DFT results

| compound | symmetry | case | functional | theoretical minimum direct band gap [eV] | observed |
|---|---|---|---|---|---|
| CeSrO3 | P3m1 | -1.5% biaxial strain in the (0001) plane | HSE | 3.638 | - |
| AlBN2 | P-6m2 | - | HSE | 3.683 | - |
| W3MoSe6Te2 | - | sheet, -1% uniaxial strain in its plane, at right angles to a shortest lattice vector | GGA-PBEsol | 1.373 | - |
| SnSi2O6 | C2 | -2% uniaxial strain along [001] | HSE06@PBE | 5.452 | - |
| ordered Hf0.5Ti0.5O2 | I-4m2 | - | PBE0 | 4.646 | - |
| Sb4S3Te3 | - | sheet, +0.5% biaxial strain in its plane | PBE+D3(BJ) | 1.063 | - |
| PbMgSe2 | P3m1 | on the lattice of PbCdSe2 | LDA | 1.265 | - |
| orthorhombic FeS2 | - | +0.8% uniaxial strain along [001] | GGA-PBEsol | 1.143 | - |
| Hf2SnCaO6 | Amm2 | - | HSE06@PBE | 4.329 | - |
| B-Ta2O5 | - | - | HSE06@PBE | 5.213 | Ta2O5 (Amm2): band gap 4.0 eV (powder, diffuse reflectance) |
| SnMg4SiO8 | P3m1 | +0.5% uniaxial strain along [0001] | revTPSS | 2.928 | - |
| Cd3SeTe2 | I-4m2 | +1.6% biaxial strain in the (001) plane | GGA-PBEsol | 0.443 | - |
| YAlO3 | Cm | - | rSCAN | 2.815 | - |
| ZrHf2SiO8 | I-4m2 | - | LAK | 4.785 | - |
| LaKTe2 | R-3m | - | HSE06@PBE | 2.820 | - |
| WMo3Se8 | P-6m2 | +0.5% biaxial strain in the (0001) plane | PBE0@PBE | 2.561 | - |
| ilmenite CdSnO3 | R-3 | +1.6% uniaxial strain along [0001] | GGA-PBEsol | 1.127 | unstrained CdSnO3 (ilmenite, R-3): band gap 3.07 eV |
| PbZnTe2 | I4/mcm | at 2 GPa | HSE03 | 0.296 | - |
| Ga2CS | R3m | +1% uniaxial strain along [0001] | HSE06@PBE | 2.013 | - |
| NbTaSrLi2O7 | I4mm | - | HSE06@PBE | 4.003 | - |
| HfSc2SiO7 | Cm | - | LAK | 5.269 | - |
| LuLaO3 | C2/m | +1% uniaxial strain along [100] | vdW-DF2 | 3.980 | LuLaO3 (Pnma): optical gap 5.6 eV (at an unstated temperature, on a single crystal) |
| K2PtCl6-type TiK2Cl6 | - | - | HSE | 3.494 | - |
| zinc-blende AlSb | - | - | GGA-PBEsol | 1.455 | smallest direct gap 2.22 eV (single crystal, 300 K, p-type, electroreflectance) |